GaIn2ScCl6 [Fm-3m] was studied in r2SCAN+rVV10, averaged at 300 K, where its mean hole effective mass mh* equals 0.64 m₀.

Within r2SCAN+rVV10, BiPbLi2 [Fm-3m] is found to have a plasma energy (minimum over polarisation directions) of 8.64 eV, a planar-surface αs of 10 %, a plasmonic quality factor −ε1/ε2 at 800 nm of 3.12 and a ratio of the second-largest to the largest principal plasma energy of 1.

CsSb2I5Cl2 [Fmm2] was studied in r2SCAN+rVV10, where its magnetic moment per atom equals 0.00 μ_B/atom.

Within r2SCAN, TiPd2Pt [I4/mmm] is found to have a ΔEf of -0.74 eV/atom.

Within r2SCAN, YPt2In [Fm-3m] is found to have a spectral width of the hyperbolic region of 0.00 eV, a chroma C* of 40, a L* value of 84, an a* (redness/greenness) of 2, a CIE 1976 colour parameter b* of 40 and a plasma energy (minimum over polarisation directions) of 6.67 eV.

Within linear response in PBEsol, MoP [P63/mmc] is found to have an EPC constant λ of 0.46.

Within HSE06, ScNaTe2 [R-3m] is found to have a calculated band-gap energy of 1.41 eV. Measurements on it find a band gap of 1.2 eV (powder, optical absorption).

Within r2SCAN, of the electrons alone, at long wavelengths, CsGeBrCl2 [P31] is found to have a n_max − n_min of 0.042 and a refraction index of 2.040.